Calculated properties

formula  symmetry  method  remark  top zone-centre optical mode [cm^-1]  measured
SiW  P-6m2, hexagonal  PET-OMat-S (machine-learned potential)  without LO-TO splitting  400  -
CrSi2  P6422  DFT (r2SCAN)  without LO-TO splitting  491  highest zone-centre phonon 456 cm⁻¹ (single crystal, 295 K, circularly polarised Raman)